compound, space group, case, method, remark, result, measured
Nb1 S2 Sn1, "R3̄m, no. 166", -, r²SCAN+rVV10, -, V/N 21.0 Å3/atom, Nb1 S2 Sn1 (P63/mmc): volume 20.78 Å³/atom (diffraction)
Cs2K5Mo3O13, P2/c, -, r²SCAN+U, -, elastic shear modulus 8 GPa; elastic modulus (E) 22 GPa, -
O4 Pt1 Sr3, "Pmma, no. 51", -, HSEsol, -, magnetic moment per atom 0.00 μB per atom, -
KY2AuO4, P-3m1, (01-13) surface, DFT (r2SCAN), -, surface formation energy 0.75 J m⁻², -
Ga3 In1 Sb4, "P4̄3m, no. 215", -, r²SCAN+rVV10, -, formation energy -0.19 eV/atom, -
Bi1 H2 Li1 O4, "C2/c, no. 15", -, hybrid DFT (HSE06), -, calculated direct gap Eg^dir 3.07 eV, -
TiNb2WO10, P21/m, -, rev-vdW-DF2, -, V/N 13.7 Å3/atom, -
SrMgCdP2, P21/c, -, DFT-PBEsol, -, V/N 22.9 Å3/atom, -
Al1 Pt8, "Cmmm, no. 65", -, DFT (r2SCAN), -, elastic shear modulus 70 GPa; elastic modulus (E) 192 GPa, -
H1 O1 Y1, "Pnma, no. 62", -, DFT (r2SCAN), -, density 4.69 g/cm3; formation energy with respect to competing phases -29 meV atom⁻¹; cohesive energy Ec 5.59 eV/atom, -
Cu2 Se5 Sr2 Zr1, "C2/m, no. 12", -, "the study of doping limits (r²SCAN, against HSE06's band edges)", -, n-type doping limit below the conduction band minimum -0.18 eV; p-type dopability limit above the valence band edge -0.08 eV, -
Al39 As1 P40 (010) surface, "Cm, no. 8", -, DFT (r2SCAN), -, surface formation energy 0.82 J m⁻², -
Ba2Ir3O9, P-62c, -, DFT (r2SCAN), the magnetic order is undecided, largest atomic magnetic moment 0.49 Bohr magnetons; magnetisation μ0M 0.05 T, -
CsCdAl2As3, Ama2, "neutral Cd vacancy, Cd-rich", r²SCAN+rVV10, -, formation energy E_f 1.42 eV, -
Cd4 Se1 Te3, "P6₃mc, no. 186", -, hybrid DFT (HSE06), -, calculated direct gap Eg^dir 1.48 eV; calculated band-gap energy (incl. SOC) 1.21 eV, -
F2 Li2 Mg5 N3 O5 Ti3 (001) surface, "P4/mmm, no. 123", -, DFT (r2SCAN), "on the MgO side of (001), next to Mg", DFT-r2SCAN reaction barrier for H₂ dissociation starting from the free molecule and clean surface 2.14 eV; r2SCAN transition-state energy for H₂ dissociation 2.14 eV; r²SCAN co-adsorption energy of adjacent H₂ fragments 1.91 eV, -
N6 Ti5 Zr1, "C2/m, no. 12", "neutral N vacancy (VN), N-rich", DFT (r2SCAN), -, formation energy E_f 3.01 eV, -
Hg1 K2 (202̄1) surface, "P6₃/mmc, no. 194", -, r²SCAN+rVV10, -, surface formation energy 0.08 J m⁻², -
Ni2FeSbO6, R3, -, hybrid DFT (HSE06), -, calculated E_gap 3.51 eV, -
Al14 O33 Sr12, "P1, no. 1", -, DFT (r2SCAN), -, elastic shear modulus 49 GPa; elastic modulus (E) 125 GPa, -
Ga3 Mg1, "I4̄2d, no. 122", -, r²SCAN+rVV10, -, density 5.07 g/cm3; formation energy with respect to competing phases 181 meV atom⁻¹; cohesive energy Ec 2.67 eV/atom; total DOS at the Fermi energy 0.41 per eV per atom, -
Bi6 C20 In8 Pb5 Sn1 Te1 Ti8 Zr28 (001) surface, "Cm, no. 8", slab: large, the study of adsorption in BEEF-vdW (on RPBE's structures), -, Bayesian error estimate σ for the adsorption energy of hydrogen (BEEF-vdW) 0.06 eV; BEEF-vdW ensemble spread in ΔE_ads(OH) 0.16 eV; BEEF-vdW ensemble spread of the difference between the H* and OH* binding energies 0.12 eV, -
Al1 Ca1 Ge1 La1 N4, "I4̄, no. 82", -, an estimate of Ce³⁺'s light (PBEsol ΔSCF and a learned potential's force constants), -, "predicted Stokes shift ΔS of the Ce³⁺ activator 0.18 eV; est. emission FWHM per band (Ce³⁺ doublet, 300 K) 170 meV", -
Nb3 O26 Sb1 Ti8, "P2/m, no. 10", -, DFT (r2SCAN), -, V/N 12.7 Å3/atom, -